Calculated properties

formula & symmetry & system & functional & mean atomic volume [Å³/atom] & lab value \\
\hline
zinc-blende CdTe & F-43m & +1% uniaxial strain along [111] & r²SCAN+D3(BJ) & 34.5 & unstrained CdTe (F-43m): volume = 34.01 Å³/atom (diffraction) \\
Au$_3$Ba$_2$ScO$_7$ & Pmmm & P = 8 GPa & PBEsol & 14.4 & - \\
Au$_7$V & Fm$\bar{3}$m & - & PET-OMat-S (machine-learned potential) & 17.7 & - \\
Mg2PBr & P-6m2 & - & MACE-MPA-0+D3(BJ) (machine-learned potential) & 23.7 & - \\
gamma-indium monoselenide & R3m & - & PBE+D3 & 30.2 & - \\
AgNaCl$_2$ & P4/mmm & - & revPBE & 23.9 & - \\
hexagonal WVS2Se2 & P-6m2, no. 187 & - & PBE+D3(BJ) & 18.1 & - \\
Hf$_2$MgO$_5$ & Cmcm & ε_[001] = +1.5%, uniaxial & PET-OMat-S (machine-learned potential) & 13.6 & - \\
zinc-blende tin carbide & - & - & PBEsol & 15.9 & - \\
MoTaS$_4$ & P$\bar{6}$m2 & +1.5% (0001) biaxial strain & rev-vdW-DF2 & 19.1 & - \\
HfWMo2N4 & P2/m & at 2 GPa & PBE & 10.5 & - \\
PbSn & P4/mmm & - & r2SCAN & 31.0 & - \\